MnNi7 in P-6m2
functional: DFT-r2SCAN
formation energy per atom: -0.06 eV per atom

WO3 in P21/c
functional: DFT-r2SCAN
V/N: 13.3 Å³/atom
measured: WO3 (P4/nmm): volume 13.83 Å³/atom (diffraction)

AlBN2 in Pmm2, at 6 GPa
functional: rev-vdW-DF2
V/N: 9.6 Å³/atom

C9H3I2NO2S in C2/c
functional: HSE06+D3(BJ)
remark: doubtful
average electron effective mass: 5.11 m0

Cu3Co4Ru in Cm
functional: PET-OMat-S (machine-learned potential)
remark: without LO-TO splitting
highest Γ-point phonon frequency: 275 1/cm

AlGa4NP4 in R3m, (0001) biaxial strain, ε = -1.5%
functional: DFT-r2SCAN
V/N: 17.8 Å³/atom

W2MoCrN4 in P-62m
functional: PET-OMat-S (machine-learned potential)
V/N: 9.7 Å³/atom

MnCo2Ge in Fm-3m, -1% biaxial strain in the (111) plane
functional: HISS
remark: doubtful
V/N: 13.6 Å³/atom

In4Sn3PbTe4 in Pm
functional: rVV10
formation energy per atom: -0.14 eV per atom

MgBe3Po4 in P-43m
functional: DFT-PBEsol
orientationally averaged effective hole mass (harmonic average): 0.193 m0

VMnFeGa in F-43m, [111] axis strained uniaxially by +1.2%
functional: rVV10
magnetization M: 0.23 μB/atom
measured: unstrained VMnFeGa (alloy, disordered L2_1-type Heusler, Fe/Mn mixed 50:50, Fm-3m): saturation moment per atom 0.23 μB (5 K, isothermal magnetization)

Ag2ZnSnS3Te in Cm, +1.5% shear strain between [100] and [010]
functional: MN15
calculated direct band gap: 2.310 eV

LiMgFeO3 in Imm2
functional: PET-OMat-S (machine-learned potential)
VRH shear modulus G: 93.96 GPa
polycrystalline Young's modulus (Hill): 228.5 GPa
Hill-averaged Poisson ratio: 0.216
polycrystalline longitudinal elastic wave velocity vl: 8.061 km s⁻¹
transverse acoustic velocity vT in polycrystalline form: 4.852 km s⁻¹
Debye temperature derived from elastic moduli: 757.8 K

Pt7Co4 in P-1
functional: DFT-r2SCAN
formation energy per atom: -0.11 eV per atom

MgFePd6 in P4/mmm, +2% biaxial strain in the (001) plane, other dimensions held
functional: MVS
DOS near EF (about ±0.2 eV): 0.811 states/eV per atom
spin polarisation in the vicinity of the Fermi level: -34.15 %
highest spin moment of any atom: 3.513 μ_B

Cs2Au2HfSe4 in C222, on the lattice of Cs2Ag2HfSe4
functional: DFT-r2SCAN
average electron effective mass: 0.27 m0